DFT results

- orthorhombic Mo₂PtAg in Pmm2, -3.6% [010] uniaxial strain: EAM (force field) energy relative to the unstrained cell 11.95 meV/atom, uniaxial stress, positive in tension -6.306 GPa
- monoclinic Co₂Pd₂Si₃Ge in Pm: DFT-LDA (remark: doubtful: it includes the strain energy of another functional's geometry) formation energy -0.50 eV/atom
- orthorhombic Ta₂W₃CN₄ in Amm2: PET-MAD-S 1.6 (machine-learned potential) volume 10.5 Å³/atom
- cubic Si₃P₄ in I-43d: PBE+D3(BJ) calculated band gap 0.00 eV
- tetragonal Ag₂PbSnTe₄ in I-4: PET-OMAD-S (machine-learned potential) elastic constant C11 40.83 GPa, elastic constant C12 33.82 GPa, elastic constant C13 34.71 GPa, elastic constant C33 47.59 GPa, elastic constant C44 -7.82 GPa
- monoclinic ZrTiSn₂Te₈ in P2/m: PBE+D3(BJ) mean distance from the Te site to its 3 nearest neighbours 2.905 Å
- monoclinic GeSi₃O₈ in C2, -1% [001] uniaxial strain: DFT (PBEsol) calculated smallest direct gap 4.760 eV
- rhombohedral Cd₂SeTe in R-3m, +2.4% [0001] uniaxial strain: LAK density of states within about 0.2 eV of the Fermi level 0.197 states/eV per atom, mean Fermi velocity 4.585 10⁵ m/s
- pyrite-type germanium oxide, at p = 6 GPa: rigid-ion Morse (force field) lowest optical phonon at the zone centre (negative if imaginary) 183.2 cm⁻¹
- hcp Nb in P63/mmc: PET-OMAD-S (machine-learned potential) (remark: without LO-TO splitting) highest zone-center phonon 202 cm-1
- L10 FePt in P4/mmm, +1% biaxial strain in the (001) plane: DFT (PBE) calculated band gap 0.00 eV
- trigonal AuCuSn₂ in P-3m1, +1.5% [0001] uniaxial strain: LAK density of states within about 0.2 eV of the Fermi level 0.296 states/eV per atom, mean Fermi velocity 11.98 10⁵ m/s
- O'3-sodium nickelate in C2/m: r2SCAN meta-GGA volume 9.7 Å³/atom [measured: volume = 9.98 Å³/atom (diffraction)]
- monoclinic ZrTaVSi₆ in P2: DFT (PBE) density of states within about 0.2 eV of the Fermi level 0.271 states/eV per atom
- trigonal Na₂Li₂TeSe₃ in P3m1, at p = 1.5 GPa: DFT (PBE) volume 23.1 Å³/atom
- Fe2Co2Mn in I4mm: DFT (PBE) density of states within about 0.2 eV of the Fermi level 1.497 states/eV per atom
- rhombohedral chromic oxide (Cr₂O₃) in R-3c, (11-20) plane strained biaxially by +0.5%: DFT (PBE) magnetic moment 0.00 μB/atom
- SnBiSbS₄, nanosheet: PET-OMAD-S (machine-learned potential) mean in-plane Young's modulus of the sheet 60.43 N/m
- Ruddlesden-Popper Sr₂ZrO₄ in I4/mmm, -4.5% (001) biaxial strain, out-of-plane dimension fixed: PET-OMat-S (machine-learned potential) energy relative to the unstrained cell 66.45 meV/atom, mean in-plane stress, positive in tension -16.98 GPa
- Hg2STe in P3m1, -1% uniaxial strain along [0001]: Stillinger-Weber (force field) (remark: without LO-TO splitting) highest zone-center phonon 329 cm-1
- hexagonal InMnO₃ in P6₃/mmc, ferromagnetic: DFT (PBE) magnetic moment 0.76 μB/atom
- CSi7 in P-43m: DFT (PBEsol) volume 17.2 Å³/atom
- chalcopyrite CuInSe2 in I-42d, +0.8% biaxial strain in the (100) plane: DFT-LDA energy relative to the unstrained cell 0.558 meV/atom, mean in-plane stress, positive in tension 0.468 GPa
- trigonal Cs₃BiSbBr₉ in P3m1, applied [11-20]–[1-100] shear of +2.25%: AM05 electron effective mass 0.37 m_e
- tetragonal BaSrHf₂O₆ in P4/mmm: DFT-LDA (remark: doubtful) hole mass (harmonic mean over directions) 1.186 m_e
- tetragonal SrCaHf₂O₆ in P4/mmm: DFT (PBEsol) formation energy -3.41 eV/atom
- CoFe in Imma, started as C2/m: DFT (PBE) density 8.313 g/cm³, mean distance to the nearest neighbour 2.452 Å, lattice constant a 2.833 Å, lattice constant b 4.013 Å, lattice constant c 8.067 Å, shortest distance from Co to another atom 2.452 Å [measured: CoFe (phase not stated): density = 8031 kg/m³]
- hexagonal Ta₅VN₆ in P-6: DFT (PBEsol) formation energy -1.32 eV/atom
- rhombohedral KNbO3 in R3m, -0.5% uniaxial strain along [11-20]: RPBE calculated band gap 2.39 eV
- rhombohedral CdHgSSe in R3m, -1% [0001] uniaxial strain: Stillinger-Weber (force field) (remark: without LO-TO splitting) highest zone-center phonon 346 cm-1
- monoclinic Mo₄S₃Se₅ in Pm, -0.5% [100] uniaxial strain: GFN1-xTB (tight binding) (remark: doubtful: it relaxed to a cell whose proportions differ from the given one's by over 8%) calculated band gap 1.01 eV
- monoclinic Ag₃Cu₂NiSn₂ in Pm, (001) plane strained biaxially by +4.5%: DFT (PBEsol) volume 16.6 Å³/atom